6H-ZnSe in P63mc, P63mc symmetry prior to optimization by Stillinger-Weber (force field) -> cell volume per atom 22.8 Å^3/atom; vs lab value: ZnSe (F-43m): volume 22.76 Å³/atom (diffraction)
CsAuBr2Cl in Cm, (100) biaxial strain, ε = +1% by PET-OMat-S+D3(BJ) (machine-learned potential) -> strain energy per atom 0.498 meV per atom, mean in-plane stress (negative in compression) 0.250 GPa
SrFeB3O7 in Cmme by r2SCAN -> largest single-site spin moment (m_max) 4.140 μB
Ga2AlBAs4 in P3m1 by PET-OMAD-S (machine-learned potential) -> G_Hill 41.92 GPa, Hill-averaged Young's modulus 106.1 GPa, stiffness matrix element C11 127.9 GPa, stiffness matrix element C12 50.74 GPa, stiffness matrix element C13 36.51 GPa, stiffness matrix element C33 176.2 GPa
YScIn2N4 in Pm, -1.5% biaxial strain in the (001) plane by PBEsol -> hole effective mass m_h* harmonically averaged over directions 0.610 m_0, strain energy per atom 7.564 meV per atom, mean in-plane stress (negative in compression) -6.322 GPa
Sr2HfRuO6 in P4/mmm by PBE (remark: doubtful) -> near-E_F spin polarization -65.88 %
Pb2TiSiO6 in P4/mmm, at a pressure of 2.5 GPa by PBE -> calculated lowest direct band-gap energy E_dir 1.457 eV
VNiSi (vanadium nickel silicide) in F-43m by PBEsol -> density of states N(E) averaged over approximately E_F ± 0.2 eV 1.328 states/eV per atom, average band velocity magnitude at E_F 1.433 10⁵ m/s, near-E_F spin polarization 78.33 %, largest single-site spin moment (m_max) 0.677 μB
Ba2CaB2O6 in C2/m, (001) biaxial strain, ε = -3% by HSEsol -> calculated energy band gap 5.73 eV
CuAuGe2 in Pmn21 by PBEsol -> volumetric mass density 9.716 g/cm3, average nearest-neighbor distance 2.477 Å, lattice parameter a 4.506 Å, b-axis length 6.486 Å, c-axis lattice parameter 4.746 Å, average distance from the Cu site to its 10 nearest neighbors 2.850 Å
rock-salt LiCl in Fm-3m, -1% uniaxial strain along [111] by r2SCAN -> volumetric mass density 2.113 g/cm3, average transverse strain 0.208 %; vs lab value: unstrained LiCl (rock salt, Fm-3m): density 2.068 g/cm³ (295 K, X-ray density)
In3Ga3AlSb7 (indium gallium aluminum antimonide) in R3m, [0001] axis strained uniaxially by -3% by CHGNet 0.3.0 (machine-learned potential) -> cell volume per atom 32.6 Å^3/atom
HfZrTiN3 (hafnium zirconium titanium nitride) in Imm2 by PBEsol -> density of states N(E) averaged over approximately E_F ± 0.2 eV 0.383 states/eV per atom
ordered Sn2.5Ge0.5C2 in R3m by rev-vdW-DF2 -> volumetric mass density 6.436 g/cm3, average nearest-neighbor distance 2.242 Å, lattice parameter a 3.694 Å, c-axis lattice parameter 46.77 Å, mean radius of the first coordination shell around the tin site 2.233 Å
rock-salt TiN, (001) biaxial strain, ε = -0.75% by GFN1-xTB (tight binding) -> strain energy per atom 0.882 meV per atom, mean in-plane stress (negative in compression) -2.975 GPa
ordered In0.75Ga0.25P in P-43m, [110] axis strained uniaxially by -3% by MACE-MPA-0+D3(BJ) (machine-learned potential) -> strain energy per atom 6.511 meV per atom, uniaxial stress σ (positive in tension) -2.875 GPa
TiAl in P3m1 by WC -> calculated energy band gap 0.00 eV; vs lab value: TiAl (P4/mmm): band gap 0 eV (metallic, no gap)
HfO2 (hafnium oxide) in Pbca, (001) biaxial strain, ε = +0.8% by HSE06@PBE -> calculated lowest direct band-gap energy E_dir 5.806 eV; vs lab value: unstrained HfO2 (monoclinic, P21/c): smallest direct gap 5.61 eV (powder, 300 K, diffuse reflectance)
TiSi3O8 in C2/m, +1.5% biaxial strain in the (010) plane by PBE -> effective mass of electrons 2.50 m_0
YBiIn2O6 (yttrium bismuth indium oxide) in P-3m1 by HSEsol -> calculated lowest direct band-gap energy E_dir 3.445 eV
CaPbC2O6 in R-3, at the lattice parameters of CaCdC2O6 by PBEsol -> calculated energy band gap 4.09 eV
VSn4S9Se in P3m1, +2.4% biaxial strain parallel to (0001), zero out-of-plane strain by PBEsol -> calculated energy band gap 0.00 eV
Sc2InN3 in I4/mmm, -1.5% biaxial strain in the (001) plane by WC -> cell volume per atom 11.5 Å^3/atom
ordered In0.5Ga0.5S, atomically thin sheet by r2SCAN+rVV10 (remark: doubtful) -> ionization energy 6.84 eV
ordered Hf0.25Zr0.75O2 in I-42m, (110) biaxial strain, ε = -1.5% by r2SCAN (remark: doubtful) -> hole effective mass m_h* harmonically averaged over directions 1.531 m_0
HfWN2 (hafnium tungsten nitride) in P-6m2 by PET-MAD-S 1.6 (machine-learned potential) -> cell volume per atom 10.6 Å^3/atom
intermetallic Ni2CuSn in F-43m by MACE-MPA-0 (machine-learned potential) -> stiffness matrix element C11 127.2 GPa, stiffness matrix element C12 154.0 GPa, stiffness matrix element C44 87.30 GPa
GaSbTe3 in C2/m by PBE+D3(BJ) -> cell volume per atom 28.8 Å^3/atom
Mn3Sn3GeO8 in P1 by PBE+U -> net magnetic moment μ 0.00 Bohr magnetons per atom
Hf5Al2C3 (hafnium aluminum carbide) in R-3m, at a pressure of 12 GPa by LDA -> calculated energy band gap 0.00 eV
BaPtSi3 (barium platinum silicide) in I4mm by PET-MAD-S 1.6 (machine-learned potential) (remark: without LO-TO splitting) -> ω_max(Γ) 340 cm⁻¹
Nb2Si2CGe3 in Amm2 by PBE -> ΔE_f 0.49 eV atom⁻¹